DFT results

the iron cobalt germanide FeCoGe4 in Cmmm, orthorhombic was studied in vdW-DF2, where its net magnetic moment μ equals 0.06 μB per atom. Within GGA-PBEsol, a (001)-oriented surface of FePt2 intermetallic in I4_1/amd, tetragonal (film 23.0 angstroms in thickness) is found to have a net magnetic moment μ of 1.23 μB per atom. Within r2SCAN meta-GGA, γ′-trinickel aluminide in Pm-3m, cubic is found to have a net magnetic moment μ of 0.22 μB per atom. Experiment gives Ni3Al (Pm-3m) a net moment of 0.0563 μB/atom (at a low temperature). A (001)-oriented surface of copper(II) hexafluorozirconate in C2/m, monoclinic (film 12.4 angstroms in thickness) was studied in PBEsol+U, where its net magnetic moment μ equals 0.12 μB per atom. Within optB86b-vdW, CoPt3Ni2 intermetallic in C2/m, monoclinic is found to have a net magnetic moment μ of 0.69 μB per atom. Within HSE06 hybrid DFT, a slab cut parallel to the (0001) plane of magnesium iron germanide MgFe6Ge4 (thickness: approx. 13 Å, indexing: ordered cell) is found to have a net magnetic moment μ of 1.44 μB per atom. Within DFT-LDA, a sheet of Mo4ReS9Te in Cm (1 layer) is found to have a net magnetic moment μ of 0.00 μB per atom. A (001)-oriented surface of MoCo2 intermetallic in Cmcm, orthorhombic (film 10.2 angstroms in thickness) was studied in HSE06 hybrid DFT, where its net magnetic moment μ equals 1.00 μB per atom. Within PBEsol+SOC, TiCo3 intermetallic in P6_3/mmc, hexagonal is found to have a net magnetic moment μ of 0.68 μB per atom. A (010)-oriented surface of MnPt3Cu intermetallic in Cmcm, orthorhombic (film 9.2 angstroms in thickness) was studied in HSE06 hybrid DFT (remark: not the ground state), where its net magnetic moment μ equals 0.98 μB per atom. Within PBEsol+SOC, the manganese copper oxide MnCuO2 in I4_122, tetragonal is found to have a net magnetic moment μ of 0.87 μB per atom. CrPd4 intermetallic in I4/m, tetragonal was studied in r2SCAN+rVV10 (remark: not the ground state), where its net magnetic moment μ equals 0.70 μB per atom. Within GGA-PBEsol, a (010)-oriented surface of lithium manganese fluoride LiMnF4 in P2_1/c, monoclinic (film 9.3 angstroms in thickness) is found to have a net magnetic moment μ of 0.67 μB per atom. A (001) film of NiGaO3 (about 9 Å thick ({0001} on the underlying hexagonal axes)) was studied in GGA-PBEsol, where its net magnetic moment μ equals 0.20 μB per atom. Within PBEsol+SOC, a (100)-oriented surface of Fe2Pd8Al intermetallic in C2/m, monoclinic (film 6.6 angstroms in thickness) is found to have a net magnetic moment μ of 0.76 μB per atom. Within PBEsol+SOC, a (111)-oriented surface of hafnium cobalt boride Hf2Co6B in Fm-3m, cubic (film 4.3 angstroms in thickness) is found to have a net magnetic moment μ of 0.55 μB per atom. Within HSEsol, Co4Pd intermetallic in R-3m, rhombohedral (remark: doubtful: the cells may be in different spin or electronic states, so their differences needn't come from the stated change) is found to have a net magnetic moment μ of 1.65 μB per atom. Within HSE06 hybrid DFT, a (100)-oriented surface of Pt4Ni3Sn intermetallic in I4/mmm, tetragonal (film 3.9 angstroms in thickness) (remark: doubtful: the cells may be in different spin or electronic states, so their differences needn't come from the stated change) is found to have a net magnetic moment μ of 0.46 μB per atom. Within GGA-PBEsol, a (110)-oriented surface of Ti4NbCo5 intermetallic in P4/mmm, tetragonal (film 8.2 angstroms in thickness) is found to have a net magnetic moment μ of 0.01 μB per atom. A (010)-oriented surface of strontium nickel fluoride SrNiF4 in Cmc2_1, orthorhombic (film 7.2 angstroms in thickness) was studied in GGA-PBEsol (remark: not the ground state), where its net magnetic moment μ equals 0.33 μB per atom. A (100)-oriented surface of triclinic copper tungstate in P-1, triclinic (film 9.3 angstroms in thickness) was studied in GGA-PBEsol (remark: not the ground state), where its net magnetic moment μ equals 0.01 μB per atom. The (110) surface of Ir4Co in I4/m (4.2 Å film) was studied in r2SCAN meta-GGA, where its net magnetic moment μ equals 0.80 μB per atom. Within r2SCAN+rVV10, a (010)-oriented surface of Sc6IrCo5 intermetallic in Cmmm, orthorhombic (film 13.1 angstroms in thickness) is found to have a net magnetic moment μ of 0.19 μB per atom. Co2Ni intermetallic in I4/mmm, tetragonal was studied in AM05, where its net magnetic moment μ equals 1.27 μB per atom. Within vdW-DF2, the (001) surface of MnO2 in Fd-3m (4.0 Å film) (remark: not the ground state) is found to have a net magnetic moment μ of 1.00 μB per atom. Within optB88-vdW, the sodium molybdenum fluoride NaMoF6 in Fm-3m, cubic is found to have a net magnetic moment μ of 0.12 μB per atom. Within HSE06 hybrid DFT, a (100) film of Rh6CoPt2 (about 11 Å thick (on the ordered crystal's own axes)) is found to have a net magnetic moment μ of 0.87 μB per atom. Within GGA-PBEsol, Fe5Co4Ni in P4/m is found to have a net magnetic moment μ of 2.12 μB per atom. As measured, Fe5Co4Ni (alloy, Im-3m) has a saturation moment per atom of 2.126 μB (300 K, VSM saturation at room temperature). Within GGA-PBEsol, a (001)-oriented surface of gadolinium zirconium oxide Gd2ZrO5 in Cmcm, orthorhombic (film 5.4 angstroms in thickness) is found to have a net magnetic moment μ of 1.75 μB per atom. Within BLYP, the (110) surface of Hf2VPt in P4/mmm (6.9 Å film) is found to have a net magnetic moment μ of 0.52 μB per atom. A (110)-oriented surface of Fe5Pt2Pd2Ni intermetallic in P4mm, tetragonal (film 3.7 angstroms in thickness) was studied in GGA-PBEsol, where its net magnetic moment μ equals 1.79 μB per atom. the molybdenum vanadium tin sulfide Mo2VSnS8 in Imm2, orthorhombic was studied in r2SCAN-L, where its net magnetic moment μ equals 0.10 μB per atom.